YBaCuFeO$_5$ (P4mm), under uniaxial strain of -1.5% in the [001] direction
functional: revPBE
DOS within ~0.2 eV of E$_F$: 0.244 states/eV per atom
DOS spin polarization near E$_F$: -5.98 %
largest atomic spin magnetic moment: 3.060 μB

ordered Sc$_{0.5}$Al$_{0.5}$N (P3m1)
functional: DFT (PBEsol)
remark: doubtful
hole conductivity effective mass (directional harmonic mean): 4.707 mₑ

SrLuGaO$_4$ (I4mm)
functional: DFT (PBE)
atomic volume: 12.6 Å^3/atom

WSeTe, 2D sheet
functional: HSE06@PBE
calculated smallest valence-to-conduction band gap at the same k-point: 1.749 eV

TaMo$_2$GeSi$_5$ (Cm)
functional: MACE-MPA-0 (machine-learned potential)
remark: without LO-TO splitting
highest-frequency Γ mode without LO–TO splitting: 381 cm-1

InSe, 2D sheet
functional: DFT (PBEsol)
wavenumber of the lowest-lying optical phonon at the Brillouin zone centre (negative if imaginary): 36.43 cm-1

LiAgCoF$_4$ (P2)
functional: r2SCAN meta-GGA
calculated gap between occupied and unoccupied bands at the sampled k-points (may overestimate the band gap, reported as 0 below 0.1 eV): 1.48 eV

Zn3InPAs2 (P-6m2)
functional: DFT (PBE)
enthalpy of formation: -0.06 eV/atom

MnTe (Cmcm)
functional: DFT (PBEsol)
enthalpy of formation: -0.04 eV/atom
experimental value: MnTe (P63/mmc): formation enthalpy = -108.7 kJ/mol (powder, 298 K, EMF with liquid electrolyte)

CaCd$_2$P$_2$ (P$\bar{3}$m1), pressure: 1.5 GPa
functional: DFT (PBEsol)
volumetric change: -2.235 %

TiVO4 (Cmmm), +0.8% biaxial strain in the (100) plane
functional: MACE-MPA-0 (machine-learned potential)
atomic volume: 10.7 Å^3/atom

InGaAsSb (P3m1)
functional: DFT (PBEsol)
DOS within ~0.2 eV of E$_F$: 0.117 states/eV per atom